rev-vdW-DF2 run on HfTe5 in #63, uniaxial strain ∥ [100]: -3% finished: mean atomic volume = 32.7 Å³ per atom; vs experiment: unstrained HfTe5 (Cmcm): volume 32.95 Å³/atom (diffraction)
r2SCAN run on SnGa4S7 in Pc, +2% biaxial strain in the (001) plane, other dimensions held finished: average nearest-neighbor distance = 2.305 Å, d_min(Ga–first shell) = 2.225 Å, distance from Ga to its farthest first-shell neighbor = 2.361 Å
PBEsol run on GaRh6Ti in #123 finished: calculated E_gap = 0.00 eV
HSE06 run on RbPH in P1 finished: E_f = -0.36 eV/atom
PET-OMAD-S+D3(BJ) (machine-learned potential) run on CS2 in P42/mnm, at 0.5 GPa (remark: without LO-TO splitting) finished: highest optical phonon frequency at Γ = 1515 1/cm; vs experiment: CS2 (Cmce) at ambient pressure: highest zone-centre phonon 1530 cm⁻¹ (ATR infrared)
MGGAC run on GaSe2Y3 in #71 finished: near-Fermi-level density of states (DOS, window half-width ≈ 0.4 eV) = 0.216 states/eV per atom
HSE06 run on C4NNa4P3 in #38 finished: density = 1.539 g/cc, average nearest-neighbor distance = 1.838 Å, unit cell dimension a = 4.143 Å, unit-cell parameter b = 11.08 Å, c-axis lattice parameter = 11.61 Å
r2SCAN run on AuMo in #221 finished: near-Fermi-level density of states (DOS, window half-width ≈ 0.2 eV) = 1.451 states/eV per atom, average band velocity magnitude at E_F = 3.683 10⁵ m/s
SevenNet-0 (machine-learned potential) run on Ba2O9SrZr3 in #25 finished: bulk modulus B = 147 GPa
r2SCAN run on Ag2AuNi in #123 finished: average band velocity magnitude at E_F = 4.876 10⁵ m/s
PBEsol run on CoPt4 in I4/mmm, spins ferromagnetic finished: E_f = -0.05 eV/atom
r2SCAN run on MgNi9Y2 in #160, ε_biax = -0.75% in the (10-10) plane (remark: doubtful) finished: mean atomic volume = 13.5 Å³ per atom
rVV10 run on Nb2Re2S7Te in Pm, +1.5% uniaxial strain along [010] (remark: doubtful: the gap is so narrow that the bands may be inverted) finished: harmonic mean of the directional hole effective masses = 1.014 m_e
BEEF-vdW run on Mo2Se8TiW in #156, uniaxial strain ∥ [11-20]: +2.4% finished: near-Fermi-level density of states (DOS, window half-width ≈ 0.4 eV) = 0.198 states/eV per atom, E_strained − E_unstrained = 4.844 meV/atom, axial stress under uniaxial loading (tensile positive) = 2.851 GPa
PBEsol run on URhIn in P-62m, +0.5% biaxial strain in the (0001) plane finished: unit cell dimension a = 7.156 Å, c-axis lattice parameter = 4.081 Å, density = 12.55 g/cc, average nearest-neighbor distance = 2.798 Å, d_min(U–first shell) = 2.962 Å, distance from U to its farthest first-shell neighbor = 3.308 Å
PBEsol run on HfSn3O8 in Cmmm, -1.5% biaxial strain in the (100) plane finished: wavenumber of the lowest-lying optical phonon at the Brillouin zone centre (negative if imaginary) = 88.49 1/cm, average high-frequency dielectric constant = 4.427, orientationally averaged refractive index in the long-wavelength limit = 2.104
r2SCAN run on Ta5Nb2 in I4/mmm, -3% biaxial strain in the (001) plane finished: E_strained − E_unstrained = 28.87 meV/atom, average of the two in-plane principal stresses (tension taken as positive) = -8.188 GPa
r2SCAN run on Ag3Cu3Pt in Cmcm, +1% biaxial strain in the (100) plane finished: mean atomic volume = 14.7 Å³ per atom
r2SCAN run on Fe5Ni2 in #12 finished: net spin moment = 2.16 μB per atom
r2SCAN run on AgIrLa in #74, at the lattice parameters of LaIrCu finished: average nearest-neighbor distance = 2.756 Å, average nearest-neighbor distance at the 6-coordinate Ag site = 2.640 Å
r2SCAN run on RhCo3N in Pm-3m finished: near-Fermi-level density of states (DOS, window half-width ≈ 0.2 eV) = 0.926 states/eV per atom, spin polarization near the Fermi level = -83.24 %, arithmetic mean of the Voigt and Reuss shear moduli = 107.2 GPa, polycrystalline Young's modulus (Hill) = 280.6 GPa, C11 = 399.2 GPa, C12 = 166.1 GPa
r2SCAN run on Ga5LuNi in #123, ε_biax = +4.5% in the (001) plane finished: unit cell dimension a = 4.375 Å, c-axis lattice parameter = 6.444 Å, density = 7.838 g/cc, average nearest-neighbor distance = 2.645 Å, d_min(Ni–first shell) = 2.531 Å, distance from Ni to its farthest first-shell neighbor = 2.531 Å
PET-OMat-S (machine-learned potential) run on C5Si3VW in #156 finished: arithmetic mean of the Voigt and Reuss shear moduli = 97.32 GPa, polycrystalline Young's modulus (Hill) = 252.1 GPa, C11 = 362.2 GPa, C12 = 132.5 GPa, C13 = 104.6 GPa, C33 = 443.2 GPa
OFR2 run on Ta2Sn3S6Se4 in P3m1, at 0.5 GPa finished: calculated E_gap = 0.00 eV